[DFT-LDA] trigonal magnesium yttrium rhodium silicide (MgYRh₂Si₂) (P3̄m1): density of states within about 0.2 eV of the Fermi level = 0.413 states/eV per atom
[HSE06+D3(BJ)] trigonal VPtS₃Se (P3m1), AFM stacking of FM (101̄0) layers: theoretical band gap = 0.00 eV
[HSE06 hybrid DFT] rhombohedral PbSrSTe (R3m): theoretical smallest direct gap = 2.297 eV, hole mass (harmonic mean over directions) = 0.574 m_e, shear modulus (Hill average) = 24.16 GPa, Young's modulus (Hill average) = 61.00 GPa, elastic constant C11 = 72.21 GPa, elastic constant C12 = 25.93 GPa
[optPBE-vdW] EuPd (Cmcm): net moment = 3.46 μB/atom
[r2SCAN meta-GGA] orthorhombic tantalum hafnium oxide (Ta₃HfO₈) (Cmmm): volume = 10.4 Å³/atom
[DFT-LDA] tetragonal Yb-Co-Ga compound YbCo₂Ga₂ (I4/mmm), ε_biax = -3% in the (001) plane, all other strains zero: density of states within about 0.2 eV of the Fermi level = 0.604 states/eV per atom, energy relative to the unstrained cell = 19.93 meV/atom, mean in-plane stress, positive in tension = -7.522 GPa
[DFT (PBEsol)] triclinic copper molybdenum selenide (CuMoSe₄) (P1), P1 ordered phase, 50% dissimilar pairs: density of states within about 0.4 eV of the Fermi level = 0.536 states/eV per atom, energy relative to the P-1 order with 0% unlike pairs = 17.89 meV/atom
[DFT-LDA] triclinic NbPtS₂TeSe (P1) (remark: doubtful: it includes the strain energy of another functional's geometry): energy relative to the P1 order with 80% unlike pairs = 19.00 meV/atom
[SCAN] tetragonal iridium lead boride (Ir₂PbB₂) (I4/mmm) (remark: doubtful): density of states within about 0.2 eV of the Fermi level = 0.449 states/eV per atom
[rVV10] GeH3Cl (Cmc21), -2% biaxial strain in the (001) plane: mean electron mass = 0.49 m_e
[DFT (PBEsol)] rhombohedral lutetium indium oxide (LuInO₃) (R3c), keeping the LuBiO₃ lattice: bulk modulus = 83 GPa
[HSE06 hybrid DFT] tetragonal ordered AlP₀.₅As₀.₅ (P4/mmm) (remark: doubtful: it includes the strain energy of another functional's geometry): energy of formation = -0.31 eV/atom
[HSE06 hybrid DFT] rhombohedral ordered In₀.₇₅Ga₀.₂₅P (R3̄m), 6 GPa: theoretical band gap = 0.00 eV; vs experimental value: In0.75Ga0.25P (P63mc): band gap 1.6 eV (nanostructure, 10 K, photoluminescence assigned to band-to-band emission)
[DFT (PBEsol)] cubic Mn-Pd-Au compound MnPd₂Au (Fm3̄m): density = 12.60 g/cm³, mean distance to the nearest neighbour = 2.709 Å, lattice constant a = 6.257 Å, mean distance from the Au site to its 8 nearest neighbours = 2.709 Å
[DFT (PBEsol)] tetragonal Ir-Pt compound Ir₄Pt₅ (I4/mmm): density of states within about 0.2 eV of the Fermi level = 1.418 states/eV per atom
[HSEsol] tetragonal ordered Ba₀.₇₅Ca₀.₂₅Se (P4/mmm): theoretical band gap = 2.66 eV
[mBEEF] InMnGaCl6 (P312), spins ferromagnetic: net moment = 0.56 μB/atom
[optPBE-vdW] Pt4In3Ga (I4/mmm): volume = 17.9 Å³/atom
[SCAN+rVV10] KFeO6Br (P312), at 5 GPa: largest spin moment on one atom = 1.673 μB
[DFT (PBEsol)] triclinic BeAu₂SiTeSe₃ (P1): hole mass (harmonic mean over directions) = 0.249 m_e
[PET-OMat-S (machine-learned potential)] orthorhombic lanthanum osmium iron silicide (La₂OsFeSi₄) (Amm2): volume = 18.7 Å³/atom
[r2SCAN meta-GGA] orthorhombic Sr-Ni-Pb compound SrNiPb₂ (Cmcm): longest distance from Sr to its first shell of neighbours = 3.852 Å
[HSE06+D3] monoclinic C₃Cl₃N₃ (C2/c), 2 GPa: lattice constant a = 12.63 Å, lattice constant b = 7.227 Å, lattice constant c = 7.176 Å, density = 2.169 g/cm³, mean distance to the nearest neighbour = 1.444 Å, shortest distance from N to its first shell of neighbours = 1.322 Å
[PBEsol+SOC] orthorhombic Pd-Co compound Pd₃Co₂ (Cmmm), parallel spin alignment: net moment = 0.94 μB/atom
[BEEF-vdW] tetragonal Au-Al compound Au₅Al (P4/mmm) (remark: doubtful: it includes the strain energy of another functional's geometry): energy of formation = -0.06 eV/atom
[MACE-MPA-0 (machine-learned potential)] tetragonal Hf-Rh-Ni compound Hf₅RhNi₄ (P4/mmm): elastic constant C44 = 42.08 GPa, Poisson's ratio (Hill average) = 0.372, longitudinal speed of sound in a polycrystal = 3.982 km/s, transverse speed of sound in a polycrystal = 1.795 km/s, elastic Debye temperature = 237.0 K
[DFT (PBEsol)] orthorhombic Ir-Co-Ni compound IrCo₅Ni (Cmcm): density = 11.81 g/cm³, mean distance to the nearest neighbour = 2.450 Å, lattice constant a = 3.531 Å, lattice constant b = 24.49 Å, lattice constant c = 3.548 Å
[r2SCAN meta-GGA] orthorhombic Mn-Pt-Zn compound MnPt₄Zn₃ (Pmmm): energy of formation = -0.65 eV/atom
[DFT (PBEsol)] ScTaRu (Pmmm): density of states within about 0.4 eV of the Fermi level = 0.758 states/eV per atom
[PET-OMat-S (machine-learned potential)] tetragonal Nb-W-Mo compound NbWMo₆ (P4/mmm): bulk modulus = 245 GPa
[PBEsol+SOC] cubic Sc-Ni-Co compound ScNi₄Co (F4̄3m): density of states within about 0.2 eV of the Fermi level = 1.588 states/eV per atom, largest spin moment on one atom = 1.721 μB, largest orbital moment on one atom, in size = 0.159 μB
[DFT (PBEsol)] orthorhombic Mn-Fe-Pd compound Mn₄FePd₃ (Pmmm), keeping the Mn₄FeNi₃ lattice: theoretical band gap = 0.00 eV